Calculated properties

InBSb₂ (R3m, No. 160) (pressurized to 1.5 GPa) was studied in DFT (PBEsol), where its mean atomic volume equals 25 Å³/atom.
VTiGe₂Si₂ (F222, No. 22) was studied in PET-OMat-S (machine-learned potential), where its mean atomic volume equals 14 Å³/atom.
copper indium aluminum oxide (Cu₄In₃AlO₈) (C2/m, No. 12) was studied in DFT (PBEsol), where its mean atomic volume equals 13 Å³/atom.
Within r2SCAN meta-GGA, strontium aluminum niobium oxide (Sr₂AlNbO₆) (P4/mmm, No. 123) is found to have a mean atomic volume of 12 Å³/atom.
Within DFT (PBE), intermetallic VPtNi (Imm2, No. 44) ((010) in-plane biaxial strain of -2.4%) is found to have a mean atomic volume of 13 Å³/atom.
Within MACE-MPA-0 (machine-learned potential), K2VNbO6 (Pm) (remark: doubtful) is found to have a mean atomic volume of 15 Å³/atom.
Within r2SCAN meta-GGA, 4H-SiC ((0001) in-plane biaxial strain of -1.2%) is found to have a mean atomic volume of 10 Å³/atom. In the lab, unstrained SiC (R3m) shows a volume of 10.33 Å³/atom (diffraction).
indium phosphide (InP) was studied in DFT (PBE), where its mean atomic volume equals 26 Å³/atom. When it is measured, the volume is 25.03 Å³/atom (diffraction).
Within PET-MAD-S 1.6 (machine-learned potential), SrAl2ZrO6 (Imm2) (at 3 GPa) is found to have a mean atomic volume of 10 Å³/atom.
Within LAK, YScIn2N4 (Cm) is found to have a mean atomic volume of 13 Å³/atom.
Within DFT-LDA, ordered InAs₀.₇₅Sb₀.₂₅ (Cm, No. 8) ((001) in-plane biaxial strain of +1%) is found to have a mean atomic volume of 30 Å³/atom.
Within r2SCAN+D3(BJ), Bi₂STe₂ (Cm, No. 8) is found to have a mean atomic volume of 32 Å³/atom. In the lab, Bi2STe2 (R-3m) shows a volume of 32.29 Å³/atom (diffraction).
NiAs-type MnSb was studied in SevenNet-l3i5 (machine-learned potential) (remark: not the ground state), where its mean atomic volume equals 20 Å³/atom. Measurements on MnSb (P63/mmc) find a volume of 21.42 Å³/atom (diffraction).
cassiterite (SnO₂) (uniaxial strain ∥ [001]: +3%) was studied in DFT-LDA, where its mean atomic volume equals 12 Å³/atom. In the lab, unstrained SnO2 (P42/mnm) shows a volume of 11.91 Å³/atom (diffraction).
intermetallic LuNi₄Cu₅Zn₂ (P4/mbm, No. 127) was studied in DFT (PBE), where its mean atomic volume equals 13 Å³/atom.
Ca2BiNbO6 (P4/mmm) was studied in DFT (PBE), where its mean atomic volume equals 15 Å³/atom.
Within PET-OMat-S (machine-learned potential), intermetallic Pt₂MnGa (Fm-3m, No. 225) is found to have a mean atomic volume of 15 Å³/atom.
bcc Th was studied in DFT (PBEsol), where its mean atomic volume equals 31 Å³/atom. Measurements on it find a volume of 34.71 Å³/atom (diffraction).
GaAlPAs (P3m1) (+0.5% biaxial strain in the (0001) plane) was studied in DFT-LDA, where its mean atomic volume equals 21 Å³/atom.
copper sulfide (CuS) (P4₂/mmc, No. 131) (pressurized to 5 GPa) was studied in PET-MAD-S 1.6 (machine-learned potential), where its mean atomic volume equals 17 Å³/atom. In experiments on CuS (P63/mmc) at ambient pressure, the volume is 16.96 Å³/atom (295 K, diffraction).
ordered Si₃.₅Ge₀.₅C₃ (R3m, No. 160) (pressurized to 8 GPa) was studied in GFN1-xTB (tight binding), where its mean atomic volume equals 12 Å³/atom.
Within rev-vdW-DF2, NiBrI (R3m) is found to have a mean atomic volume of 25 Å³/atom.
molybdenum nickel boride (Mo₂NiB) (I-4, No. 82) was studied in DFT (PBE), where its mean atomic volume equals 12 Å³/atom.
Within rigid-ion Morse (force field), barium strontium zirconium oxide (BaSrZr₂O₆) (P4/mmm, No. 123) ((001) in-plane biaxial strain of +3.6%) is found to have a mean atomic volume of 15 Å³/atom.